DFT results

BInN2 in P-4m2 was studied in MS2 (remark: doubtful: it includes the strain energy of another functional's geometry), where its formation energy per atom equals 0.01 eV/atom.
cubic AsB in F-43m (+2% equibiaxial strain in (001)) was studied in GLLB-SC, where its directionally averaged hole effective mass (harmonic mean) equals 0.218 m_0.
ScInN2 in P-4m2 was studied in PET-MAD-S 1.6 (machine-learned potential), where its formation energy per atom equals -0.98 eV/atom.
Within PET-OMAD-S (machine-learned potential), zinc-blende CdSe is found to have a G_Hill of 14.72 GPa, a Young's modulus E in the Hill approximation of 40.31 GPa, an elastic tensor component C11 of 62.38 GPa, an elastic tensor component C12 of 45.65 GPa, an elastic tensor component C44 of 21.49 GPa and a polycrystalline Poisson's ratio ν (Hill average) of 0.369. Experimentally, CdSe (F-43m) has a Young's modulus of 53 GPa (film, on GaSb (211)B substrate, nanoindentation). Experimentally, CdSe (P63mc) has a shear modulus of 15.3 GPa and a Poisson's ratio of 0.37.
ReW in Pm-3m was studied in AM05 (remark: doubtful), where its Fermi velocity averaged over the Fermi surface equals 6.009 10⁵ m/s.
Within r2SCAN, D022 Al3Ti in I4/mmm is found to have a density of states N(E) averaged over approximately EF ± 0.2 eV of 0.407 states/eV per atom and a Fermi velocity averaged over the Fermi surface of 4.975 10⁵ m/s.
antiperovskite Ca3NBi in Pm-3m was studied in PBE, where its atomic volume equals 23.8 A^3/atom. Experiment gives Ca3NBi (Pm-3m) a volume of 23.36 Å³/atom (diffraction).
Within PBEsol, cubic TeZn (-1.2% equibiaxial strain in (001)) is found to have a directionally averaged hole effective mass (harmonic mean) of 0.185 m_0, a G_Hill of 24.14 GPa, a Young's modulus E in the Hill approximation of 63.12 GPa, a total energy per atom referenced to zero strain of 2.304 meV atom⁻¹ and a polycrystalline Poisson's ratio ν (Hill average) of 0.307. In the lab, unstrained TeZn (F-43m) shows a shear modulus of 23.5 GPa, a Young's modulus of 61.3 GPa (bulk sample, nanoindentation) and a Poisson's ratio of 0.3. In the lab, unstrained TeZn (zincblende, F-43m) shows a hole mass of 0.65 m_e (300 K).
Within HSE03, O4SiSn in Cmmm is found to have a calculated band-gap energy of 3.69 eV.
Al2CaGe2 in P-3m1 was studied in r2SCAN, where its atomic volume equals 21.5 A^3/atom. As measured, Al2CaGe2 (P-3m1) has a volume of 21.68 Å³/atom (293 K, diffraction).
Within PBEsol, BaAlGa in P-6m2 is found to have a formation energy per atom of -0.35 eV/atom.
FeSi-type AlPt (external pressure of 7.5 GPa) was studied in PET-OMAD-S (machine-learned potential), where its longitudinal wave speed cL in a polycrystal equals 4.992 km/s, its isotropic aggregate VS equals 2.493 km/s and its Debye temperature ΘD from the average sound velocity equals 346.5 K.
Y2ScAlN4 in R-3m was studied in PBEsol, where its formation energy per atom equals -1.67 eV/atom.
MgZn in Pmma was studied in r2SCAN (remark: doubtful: the cell and its end members may not have kept one structure), where its mixing enthalpy (reference states: Zn and Mg, both in space group P63/mmc) equals -82.68 meV atom⁻¹.
Within PET-OMAD-S (machine-learned potential), B2 AgMg in Pm-3m is found to have a polycrystalline Poisson's ratio ν (Hill average) of 0.322.
Within revTPSS, BiIn4P3 in I-42m is found to have a calculated band-gap energy of 0.00 eV.